First-principles data

HSEsol gives Al5As4Sb in I-4m2 (+1% biaxial strain in the (001) plane, other dimensions held) a calculated direct band gap of 1.867 eV.

r2SCAN+D3(BJ) predicts that niobium oxytrichloride in No. 113 (+3.6% [100] uniaxial strain, lateral dimensions fixed) has a calculated direct band gap of 3.256 eV.

DFT-r2SCAN gives Ti<sub>2</sub>ZrHfS<sub>8</sub> in No. 156 ((0001) in-plane biaxial strain of +1.5%) a calculated direct band gap of 0.436 eV.

DFT-r2SCAN gives rutile tin dioxide in No. 136 (-0.75% uniaxial strain parallel to [100]) a calculated direct band gap of 1.749 eV. Measurements on unstrained SnO2 (P42/mnm) find a band gap of 3.6 eV (300 K, optical).

AM05 gives ferroelectric orthorhombic hafnium oxide a calculated direct band gap of 4.514 eV. In experiments on HfO2 (monoclinic, P21/c), the smallest direct gap is 5.61 eV (powder, 300 K, diffuse reflectance).

DFT-PBEsol predicts that ordered Hf<sub>0.75</sub>Zr<sub>0.25</sub>O<sub>2</sub> in No. 38 ((010) in-plane biaxial strain of -0.75%) has a calculated direct band gap of 4.399 eV.

GLLB-SC gives InPS4 in I-4 (+3% uniaxial strain along [100]) a calculated direct band gap of 4.096 eV. Measurements on unstrained InPS4 (I-4) find a band gap of 3.44 eV.

DFT-HSE06 gives titanium dioxide in No. 154 ((11-20) in-plane biaxial strain of -2.4%) a calculated direct band gap of 5.238 eV. In experiments on unstrained TiO2 (anatase, I41/amd), the smallest direct gap is 3.5 eV.

DFT-HSE06 gives strontium titanate in No. 99 ((001) in-plane biaxial strain of +1.6%) a calculated direct band gap of 3.649 eV. Measurements on unstrained SrTiO3 (cubic perovskite, Pm-3m) find a smallest direct gap of 3.75 eV (Γ-Γ).

PBE0@PBE predicts that Li2BaTa2O7 in I4/mmm (+1.5% uniaxial strain along [110]) has a calculated direct band gap of 5.002 eV.

HSE06@PBE gives TaBiBa<sub>2</sub>O<sub>6</sub> in No. 87 (+1.2% uniaxial strain parallel to [001]) a calculated direct band gap of 3.841 eV. As measured, TaBiBa2O6 (R-3) has a band gap of 3.2 eV (film, 40 nm, optical absorption).

PBE0@PBE predicts that a sheet of Sn2PtSSe5 (+1.5% biaxial strain in its plane) has a calculated direct band gap of 2.626 eV.

HSE06@PBE predicts that Mg3Zn2CdS3Se3 in P31m (+2.4% uniaxial strain along [0001], other dimensions held) has a calculated direct band gap of 2.674 eV.

r2SCAN0 gives monoclinic gallium(III) sulfide a calculated direct band gap of 3.675 eV. In the lab, Ga2S3 (Cc) shows a band gap of 3.4 eV.

HSE06@PBE predicts that ilmenite-type magnesium metasilicate has a calculated direct band gap of 8.091 eV. In the lab, MgSiO3 (enstatite, Pbca) shows a band gap of 8.8 eV (300 K, normal-incidence specular reflectance).

DFT-HSE06 gives a 2D sheet of Zr<sub>3</sub>SSe<sub>5</sub> (constrained to the Pt<sub>3</sub>SSe<sub>5</sub> lattice) a calculated direct band gap of 1.231 eV.